Computed values

According to PBEsol, Li2GeMoO6 in R-3 has a bulk modulus B of 162 GPa.
According to AM05, PtAg in P-6m2 (+1.5% axial strain in the [0001] direction) has a density of states within about 0.2 eV of the Fermi energy of 0.387 states/eV per atom, a mean magnitude of the group velocity on the Fermi surface of 8.804 10⁵ m/s, an energy relative to the unstrained structure of 2.429 meV per atom and a uniaxial stress (tension positive) of 3.631 GPa.
According to MACE-MPA-0 (machine-learned potential), T2-V5B2Si (+3% axial strain in the [110] direction) has a mean atomic volume of 12 Å^3/atom. Measurements on unstrained V5B2Si (I4/mcm) find a volume of 11.38 Å³/atom (diffraction).
At the r2SCAN level, Fe3Ni2 in C2/m (-2.25% axial strain in the [001] direction) shows a mean atomic volume of 11 Å^3/atom.
According to LDA, L21 CrCo2Al (under biaxial strain of +2.4% in the (001) plane) has a magnetic moment of 0.8 μB per atom. Experimentally, unstrained CrCo2Al (Fm-3m) has a saturation moment per atom of 0.388 μB (ground state).
According to PBE+D3(BJ), ZrSnSe4 in P-3m1 (under biaxial strain of +1% in the (0001) plane) has a mean atomic volume of 25 Å^3/atom.
According to PBE, zirconium dioxide (ZrO2) in Pca2_1 (under biaxial strain of -1.2% in the (100) plane) has a calculated energy band gap of 3.9 eV. As measured, unstrained ZrO2 (P21/c) has a band gap of 5.5 eV.
At the r2SCAN level, HgGaSn2O6 in R3 shows a density of states within about 0.2 eV of the Fermi energy of 0.108 states/eV per atom.
According to PBE+rVV10L, a two-dimensional structure of Bi2Te2Se (ε_biax = +1.5% in plane) has a hole effective mass (harmonic mean over directions) of 0.647 m0, an energy relative to the unstrained structure of 3.216 meV per atom and an average in-plane stress σ_2D (+ tensile, − compressive) of 1.064 N/m.
According to WC, MnHg2Pb2 in Fmmm has a magnetic moment of 0.5 μB per atom.
According to revPBE+D3(BJ), B4N3P in P-6m2 has a hole effective mass (harmonic mean over directions) of 0.074 m0.
At the LDA level, TaTiO4 in Cmmm (lattice fixed to that of TaNbO4) shows a density of states within about 0.2 eV of the Fermi energy of 0.496 states/eV per atom.
According to PBE, Ti2GaSeS2 in C2 (+1.2% axial strain in the [010] direction) has a density of states within about 0.2 eV of the Fermi energy of 0.750 states/eV per atom, an energy relative to the unstrained structure of 0.591 meV per atom and a uniaxial stress (tension positive) of 0.785 GPa.
According to PBE, Ag2Bi in P6/mmm has a lowest zone-center optical phonon frequency (negative if imaginary) of 21.20 1/cm.
At the LAK level, Au4NCl in I-4m2 (remark: doubtful: it includes the strain energy of another functional's geometry) shows a formation enthalpy of 0.5 eV per atom.
At the PBE level, NaInS2 in R-3m (under biaxial strain of +1.2% in the (0001) plane) shows a calculated minimum direct band gap of 1.962 eV.
According to SevenNet-0 (machine-learned potential), InGaN2 in P-4m2 has a lowest zone-center optical phonon frequency (negative if imaginary) of 141.2 1/cm.
According to revTPSS, TeSe in F-43m (remark: doubtful: it includes the strain energy of another functional's geometry) has an energy relative to the C2 phase of 552.2 meV per atom.
According to HSE06, hafnia (HfO2) in Pa-3 has a calculated energy band gap of 5.6 eV. When HfO2 (monoclinic, P21/c) is measured, the band gap is 5.7 eV.
At the SCAN level, NiPt in R-3m (spins ferromagnetic) (remark: doubtful: it includes the strain energy of another functional's geometry) shows a formation enthalpy of -0.1 eV per atom. Experiment gives NiPt (P4/mmm) a formation enthalpy of -19 kJ/mol (298 K, calorimetry).
According to Stillinger-Weber (force field), wurtzite zinc(II) selenide (under biaxial strain of -0.75% in the (0001) plane) has an energy relative to the unstrained structure of 0.880 meV per atom and an avg. in-plane stress (+ = tension) of -0.824 GPa.
At the PBEsol level, Gd2GeSi in Amm2 (under biaxial strain of +0.8% in the (001) plane) shows a magnetic moment of 3.6 μB per atom.
At the PBE level, AgAl5Se8 in F-43m (under biaxial strain of -1.5% in the (001) plane) shows a calculated energy band gap of 0.4 eV.
At the PBEsol level, Ta2WRu in P4/mmm (-3% uniaxial strain along [110]) shows a mean transverse normal strain of 1.072 %.